Computed values

| formula | symmetry | functional | remark | result | measured |
|---|---|---|---|---|---|
| Ti(10-10)/hexagonal GaN(10-10) stack | - | r²SCAN+rVV10 with HSE06 band edges | this method failed a lab check: a barrier's change between two metals on one substrate | electron injection barrier 0.856 eV; hole injection barrier 2.34 eV | Ti on GaN: Schottky barrier for electrons 0.6 eV (chemically cleaned, air-exposed surface, SXPS), Schottky barrier for holes 2.3 eV (chemically cleaned, air-exposed surface, SXPS) |
| dilute alloy of Sb in Cu | - | DFT (r2SCAN) | - | composition dependence of the stacking fault energy ∂γ<sub>SFE</sub>/∂c -8.07 mJ/m² per at.%; SF energy of the undoped metal 51.1 mJ/m²; solute-induced volume change ΔV per solute atom 11.6 Å³ | - |
| Fm-3m SrO(100) on R-3m CdCN2(01-12) | - | r²SCAN+rVV10 with HSE06 band edges | - | hole barrier from SrO into CdCN<sub>2</sub> -0.298 eV; electron barrier from CdCN<sub>2</sub> into SrO 0.880 eV | - |
| WO<sub>3</sub> | P2<sub>1</sub>/c, no. 14 | DFT (r2SCAN) | - | modulus of rigidity 49 GPa; Young's modulus E 108 GPa | - |
| SrCl<sub>2</sub>(111) on top of AuI(001) | - | r²SCAN+rVV10 with HSE06 band edges | - | hole barrier from SrCl<sub>2</sub> into AuI -2.72 eV; electron barrier from AuI into SrCl<sub>2</sub> 1.82 eV | - |
| trigonal La<sub>2</sub>O<sub>3</sub>(0001) with a Ni(111) overlayer | - | r²SCAN+rVV10 | this method failed a lab check: work of separation | W<sub>sep</sub> 1.27 J m⁻² | - |
| Ni<sub>2</sub>TaAl | Fm-3m, no. 225 | DFT (r2SCAN) | - | modulus of rigidity 67 GPa; Young's modulus E 181 GPa | - |
| MgF<sub>2</sub>(100) on top of Zn<sub>2</sub>V<sub>2</sub>O<sub>7</sub>(110), fit 2 | - | r²SCAN+rVV10 with HSE06 band edges | - | hole barrier from MgF<sub>2</sub> into Zn<sub>2</sub>V<sub>2</sub>O<sub>7</sub> -2.78 eV; electron barrier from Zn<sub>2</sub>V<sub>2</sub>O<sub>7</sub> into MgF<sub>2</sub> 3.40 eV | - |
| BaO(100) with an Ir<sub>2</sub>Si(100) overlayer | - | r²SCAN+rVV10 | this method failed a lab check: work of separation | W<sub>sep</sub> 1.87 J m⁻² | - |
| Cu<sub>2</sub>GeTe<sub>3</sub>(010)/ZnTe(110) stack | - | r²SCAN+rVV10 with HSE06 band edges | this method failed a lab check: a barrier's change between two metals on one substrate | electron injection barrier 1.72 eV; hole injection barrier 0.317 eV | - |
| GaP<sub>0.3125</sub>Sb<sub>0.6875</sub>/In<sub>0.0625</sub>Al<sub>0.9375</sub>P heterojunction, strained to In<sub>0.081</sub>Ga<sub>0.919</sub>As (001) | - | HSE06+SOC | - | electron barrier from GaP<sub>0.3125</sub>Sb<sub>0.6875</sub> into In<sub>0.0625</sub>Al<sub>0.9375</sub>P -0.510 eV; hole barrier from GaP<sub>0.3125</sub>Sb<sub>0.6875</sub> into In<sub>0.0625</sub>Al<sub>0.9375</sub>P 1.54 eV; calculated energy gap of GaP<sub>0.3125</sub>Sb<sub>0.6875</sub> 0.816 eV; calculated energy gap of In<sub>0.0625</sub>Al<sub>0.9375</sub>P 1.85 eV | - |
| LaP(100) with a SrSe(100) overlayer | - | r²SCAN+rVV10 | - | W<sub>sep</sub> 1.22 J m⁻²; minimum atom–atom distance between film and substrate 3.10 angstrom; interface dipole potential step ΔV -0.457 eV | - |
| Fm-3m Pt(100) on P6/mmm TaB2(10-12) | - | r²SCAN+rVV10 | - | W<sub>sep</sub> 5.28 J m⁻²; minimum atom–atom distance between film and substrate 2.11 angstrom; junction contact potential 1.67 eV | - |
| Nb<sub>5</sub>GaSn<sub>3</sub> | P6<sub>3</sub>/mcm, no. 193 | DFT (r2SCAN) | - | formation energy -0.26 eV/atom | - |
| Rh(111)/TiO2-terminated SrTiO<sub>3</sub>(001) | - | r²SCAN+rVV10 | this method failed a lab check: a work of adhesion's change between two substrates | W<sub>sep</sub> 1.74 J m⁻²; interfacial work of adhesion (bounded above by 2γ of the metal) 1.74 J m⁻²; Young contact angle θ<sub>Y</sub> 110 ° | - |
| TiO<sub>2</sub>(101) [I4<sub>1</sub>/amd] with a LaNbO<sub>4</sub>(010) overlayer | - | r²SCAN+rVV10 | - | W<sub>sep</sub> 1.17 J m⁻²; minimum atom–atom distance between film and substrate 1.99 angstrom; interface dipole potential step ΔV -1.01 eV | - |
| Au(111)/Xe(111) stack | - | r²SCAN+rVV10 with HSE06 band edges | this method failed a lab check: a barrier's change between two metals on one substrate | electron injection barrier 3.62 eV; hole injection barrier 3.35 eV | - |
| 2D heterostructure TiNBr/TeO<sub>2</sub> | - | HSE06 with r²SCAN's spin-orbit shift | - | calculated energy gap of TeO<sub>2</sub> 3.67 eV; calculated energy gap of TiNBr 1.60 eV | - |
| TiO<sub>2</sub>(100) [P4<sub>2</sub>/mnm] with a WC(10-10) overlayer | - | r²SCAN+rVV10 | this method failed a lab check: work of separation | W<sub>sep</sub> 0.696 J m⁻² | - |
| AlGaN<sub>2</sub>(010) [wurtzite (10-10)] with a Mg(10-10) overlayer, fit 3 | - | r²SCAN+rVV10 | this method failed a lab check: work of separation | W<sub>sep</sub> 1.70 J m⁻² | - |
| Zr(0001)/HfS<sub>2</sub>(0001) stack | - | r²SCAN+rVV10 with HSE06 band edges | this method failed a lab check: a barrier's change between two metals on one substrate | electron injection barrier 0.233 eV; hole injection barrier 1.61 eV | - |
| ZrCuSn | P63mc | r²SCAN+rVV10 | - | bulk modulus K 117 GPa | - |
| ZrAl3 | P63/mmc | DFT (r2SCAN) | - | formation energy -0.43 eV/atom | ZrAl3 (D023 tetragonal (tI16), I4/mmm): formation enthalpy -206.4 kJ/mol (298 K, solution calorimetry in liquid Al) |
| R-3 CrCl3(0001) on C2/m NiPS3(001) | - | r²SCAN+rVV10 | - | W<sub>sep</sub> 0.270 J m⁻²; minimum atom–atom distance between film and substrate 3.66 angstrom; interface dipole potential step ΔV -0.0281 eV | - |
| Fm-3m KH(100) on I41/a SrZnF4(001) | - | r²SCAN+rVV10 | - | W<sub>sep</sub> 0.526 J m⁻²; minimum atom–atom distance between film and substrate 2.56 angstrom; interface dipole potential step ΔV -1.47 eV | - |
| K<sub>0.5</sub>Na<sub>0.5</sub>SbO<sub>3</sub>/PbTiO<sub>3</sub> heterojunction, strained to KTaO<sub>3</sub> (001) | - | a dielectric-dependent hybrid+SOC | this method failed a lab check: barrier for electrons | electron barrier from K<sub>0.5</sub>Na<sub>0.5</sub>SbO<sub>3</sub> into PbTiO<sub>3</sub> 2.04 eV | - |
| Re(0001)/SnO2-terminated BaSnO<sub>3</sub>(001) | - | r²SCAN+rVV10 with HSE06 band edges | - | electron injection barrier -0.223 eV | - |
| CdTe(110) with a KCl(100) overlayer | - | r²SCAN+rVV10 | - | W<sub>sep</sub> 0.204 J m⁻²; minimum atom–atom distance between film and substrate 2.80 angstrom; interface dipole potential step ΔV -1.12 eV | - |
| Ag<sub>3</sub>PO<sub>4</sub>(100) with an Al(100) overlayer, fit 4 | - | r²SCAN+rVV10 | this method failed a lab check: work of separation | W<sub>sep</sub> 2.18 J m⁻² | - |
| hexagonal GaN(11-20) on top of Bi<sub>2</sub>GeO<sub>5</sub>(100) | - | r²SCAN+rVV10 with HSE06 band edges | - | hole barrier from GaN into Bi<sub>2</sub>GeO<sub>5</sub> 1.16 eV; electron barrier from Bi<sub>2</sub>GeO<sub>5</sub> into GaN 0.829 eV | - |
| Cd<sub>4</sub>OS<sub>3</sub> | I-42m, no. 121 | hybrid DFT (HSE06) | - | HSE06 Fermi surface complexity factor for electrons 0.9; smallest principal electron effective mass (HSE06) 0.16 m_e; HSE06 electron effective mass along the heaviest direction 0.17 m_e; assured Fermi surface complexity factor for electrons from HSE06 0.9; assured HSE06 electron DOS effective mass 0.16 m_e; min[E<sub>CB2</sub>(k) − E<sub>CB1</sub>(k)] for k near the CBM (HSE06, up to 5 eV) 3.07 eV | - |
| KNdTe<sub>2</sub>(10-14) with a NaBr(100) overlayer | - | r²SCAN+rVV10 | - | W<sub>sep</sub> 0.269 J m⁻²; minimum atom–atom distance between film and substrate 3.24 angstrom; interface dipole potential step ΔV -0.482 eV | - |